DFT results

When Sr4GeBr4 (P-43m) is calculated with PET-OMat-S (machine-learned potential), the volume is 41.9 Å³/atom.
When SnGa2V9 (Pmmm, #47) is calculated with PBE, the volume is 14.3 Å³/atom.
We ran PBE on ordered Ge0.5Si2.5N4 (Pm, #6) (-4.5% biaxial strain in the (001) plane) and found that its volume is 10.3 Å³/atom.
We ran PBEsol on V3MoSe8 (C2/m, #12) and found that its volume is 18.5 Å³/atom.
When MgAgY (P-62m, #189) is calculated with PET-MAD-S 1.6 (machine-learned potential), the volume is 23.3 Å³/atom. Experiment gives it a volume of 23.37 Å³/atom (diffraction).
We ran AM05 on RuIrSi4 (P4/mmm) and found that its volume is 15.0 Å³/atom.
We ran r2SCAN on Sc2SnTe4 (I-4m2, #119) and found that its volume is 31.3 Å³/atom.
When Pb3C2Ge (P3m1, #156) (+0.75% biaxial strain in the (0001) plane) is calculated with PBE, the volume is 23.9 Å³/atom.
We ran PBEsol on BaPb3Al2Bi2O12 (I4mm) and found that its volume is 13.3 Å³/atom.
We ran PET-OMAD-S (machine-learned potential) on Ga5CoTi (P4/mmm, #123) (-1% uniaxial strain along [001]) and found that its volume is 14.7 Å³/atom.
We ran r2SCAN+D3(BJ) on BiCuSeCl2 (Cmcm, #63) (+1.6% biaxial strain in the (001) plane) and found that its volume is 23.1 Å³/atom.
We ran PBE on TaNb2VO8 (P2/m, #10) and found that its volume is 11.7 Å³/atom.
When ZnCdMgO3 (P21, #4) (-1.5% biaxial strain in the (001) plane) is calculated with MACE-MPA-0+D3(BJ) (machine-learned potential), the volume is 13.1 Å³/atom.
When tetragonal Nb4N3 (+1.5% biaxial strain in the (110) plane) is calculated with SCAN, the volume is 12.0 Å³/atom.
When CuPd3 (Cmmm, #65) is calculated with PBEsol, the volume is 13.9 Å³/atom.
We ran SevenNet-l3i5 (machine-learned potential) on In2CO (R-3m, #166) (-2.4% uniaxial strain along [0001]) and found that its volume is 13.8 Å³/atom.
When ordered Hf0.5Zr0.5H2 (Imma, #74) is calculated with PBEsol (remark: doubtful: the cells may differ in a second way, such as a distortion that only some of them made, so their differences needn't come from the stated change), the volume is 8.7 Å³/atom.
We ran PBEsol on Sc2InGaO6 (R3) (-1.5% uniaxial strain along [1-100]) and found that its volume is 11.3 Å³/atom.
We ran PET-OMat-S (machine-learned potential) on NbCrZrN3 (Imm2, #44) (at 16 GPa) and found that its volume is 10.1 Å³/atom.
When TiMoN2 (P-6m2) is calculated with r2SCAN, the volume is 11.4 Å³/atom.
When rock salt AgI is calculated with PBE, the volume is 29.2 Å³/atom. When AgI (P6mm) is measured, the volume is 34.45 Å³/atom (diffraction).
We ran r2SCAN on Nb3WO8 (Cmmm) (at 6 GPa) and found that its volume is 11.4 Å³/atom.
When ScGaN2 (R-3m) (-0.5% biaxial strain in the (0001) plane) is calculated with PBE, the volume is 10.6 Å³/atom.
When ordered Sc0.75In0.25N (C2/m, #12) is calculated with PBEsol, the volume is 11.5 Å³/atom.
When W3Ge2Si4 (I4/mmm) (+0.75% biaxial strain in the (001) plane) is calculated with PET-OMAD-S (machine-learned potential), the volume is 14.0 Å³/atom.
When In8CdNi (C222, #21) is calculated with PBEsol, the volume is 23.8 Å³/atom.
When KCsO (F-43m, #216) is calculated with MACE-MPA-0 (machine-learned potential), the volume is 27.2 Å³/atom.
We ran SevenNet-0 (machine-learned potential) on TaNbAs2P2 (Cm) (+1% uniaxial strain along [001]) and found that its volume is 17.5 Å³/atom.
We ran PET-OMAD-S (machine-learned potential) on CdSnSe2 (P4/mmm, #123) (+2.4% uniaxial strain along [001]) and found that its volume is 24.5 Å³/atom.
When AlSb (F-43m, #216) is calculated with PBE, the volume is 30.1 Å³/atom. Measurements on it find a volume of 28.86 Å³/atom (diffraction).
When pyrochlore Y2Ge2O7 is calculated with MACE-MPA-0 (machine-learned potential), the volume is 11.5 Å³/atom. As measured, Y2Ge2O7 (P41212) has a volume of 13.02 Å³/atom (diffraction).
When SnMnO3 (R3c, #161) (-2% biaxial strain in the (0001) plane) is calculated with rigid-ion Morse (force field), the volume is 11.5 Å³/atom. Experimentally, unstrained SnMnO3 (R-3) has a volume of 12.02 Å³/atom (diffraction).